[diffusion Monte Carlo] cubic La2O3 in Ia-3, on the r2SCAN structure: binding energy per atom relative to free atoms = 7.20 eV atom⁻¹ [observed: La2O3 (P-3m1): cohesive energy 7.03 eV per atom (with the zero-point motion left in, extrapolated to 0 K, from enthalpies of formation and atomisation)]
[r2SCAN+rVV10] tetragonal Ca12Al14O33 in I-4, #82: binding energy per atom relative to free atoms = 6.26 eV atom⁻¹